DFT results

| formula | symmetry | system | theory | remark | result | expt. |
|---|---|---|---|---|---|---|
| Ge₂SiC | Pmm2 | P-on-C substitution (PC), 6.25% P | r2SCAN | doubtful: the cells may differ in a second way, such as a distortion that only some of them made, so their differences needn't come from the stated change | a-axis length 3.519 Å; cell parameter along the b axis 3.609 Å; c lattice constant 5.122 Å; average of the 4 shortest interatomic distances from the doping site 2.385 Å; volume change per atom 2.178 % | - |
| CdI2-type nickel(IV) oxide | - | - | LDA | - | atomic volume 9.1 Å3/atom | - |
| ordered Ga₁.₅Al₀.₅O₃ | R3 | Cd-on-Al substitution (CdAl), 1 in 4 | PBEsol | - | calculated widest gap in the density of states around EF 2.553 eV; calculated energy separation between the highest filled and lowest empty states 0.000 eV | Ga1.5Al0.5O3 (alloy, monoclinic beta, C2/m): band gap 5.15 eV (film, XPS energy loss onset) |
| TaMoS₂Se₂ | Cm | free-standing 2D crystal, 2 layers | LDA | - | calculated energy band gap 0.00 eV | - |